First-principles data

- SiO2 (Ama2, no. 40): SOGGA mean atomic volume 15.4 A^3/atom; vs expt.: SiO2 (P3221): volume 12.57 Å³/atom (diffraction)
- ordered Ga0.5Al0.5P (Pmn21, no. 31): DFT (LDA) mean atomic volume 19.9 A^3/atom
- CaYPt2 (P4/mmm): OFR2 mean atomic volume 20.7 A^3/atom
- Y2Au2Ga (Cmmm, no. 65): r2SCAN+SOC mean atomic volume 22.1 A^3/atom
- MoP2 (Cmc21, no. 36), (100) in-plane biaxial strain of -1%: DFT (PBEsol) mean atomic volume 14.2 A^3/atom
- NbFe2In (Fm-3m, no. 225), (110) in-plane biaxial strain of +2%: MACE-MPA-0 (machine-learned potential) mean atomic volume 15.3 A^3/atom
- chalcopyrite ZnSnN2 (I-42d, no. 122): AM05 mean atomic volume 13.6 A^3/atom
- In8PAs5Sb2 (R3m, no. 160): DFT (r2SCAN) mean atomic volume 29.8 A^3/atom
- Ca4BiTeSBr (I-4m2, no. 119): DFT (r2SCAN) mean atomic volume 29.8 A^3/atom
- TaN (Pm-3m, no. 221): mBEEF mean atomic volume 12.4 A^3/atom; vs expt.: TaN (P6/mmm): volume 11.31 Å³/atom (diffraction)
- HfVI6 (P-31m, no. 162): rVV10 (remark: not the ground state) mean atomic volume 37.1 A^3/atom
- Mg3Cu2Pb (P4/mmm, no. 123): DFT (PBEsol) mean atomic volume 18.5 A^3/atom
- Ag5Cu3 (P4/mmm, no. 123), [110] axis strained uniaxially by +1.5%: hybrid DFT (HSE06) mean atomic volume 15.7 A^3/atom
- CaMgC3 (Pmn21, no. 31): DFT (r2SCAN) mean atomic volume 14.6 A^3/atom
- cinnabar (HgS) (P3221), +1.5% uniaxial strain along [0001]: SCAN+rVV10 mean atomic volume 24.6 A^3/atom; vs expt.: unstrained HgS (P3221): volume 23.55 Å³/atom (diffraction)
- BaSrCu2Sb2 (Imm2, no. 44): DFT (PBEsol) mean atomic volume 26.7 A^3/atom
- Ta7Cr (Cmmm, no. 65): DFT (r2SCAN) mean atomic volume 17.3 A^3/atom
- ordered SnS1.5Se0.5 (P-1, no. 2), (100) in-plane biaxial strain of +0.8%: HSE06+D3(BJ) mean atomic volume 23.1 A^3/atom
- Hf6ScInN2 (Amm2): hybrid DFT (HSE06) mean atomic volume 18.3 A^3/atom
- Sc2O2Se (P-3m1, no. 164), [0001] axis strained uniaxially by -1%: rVV10 mean atomic volume 14.7 A^3/atom
- FePtNi2 (F222, no. 22): HISS mean atomic volume 13.3 A^3/atom
- In2Sc3P2N3 (C2/m, no. 12): PET-OMAD-S (machine-learned potential) mean atomic volume 15.4 A^3/atom
- In2Ga3As4Sb (Cm, no. 8): r2SCAN+D3(BJ)-ATM mean atomic volume 25.8 A^3/atom
- Hf4RhCd (P4/mmm): DFT (r2SCAN) mean atomic volume 20.2 A^3/atom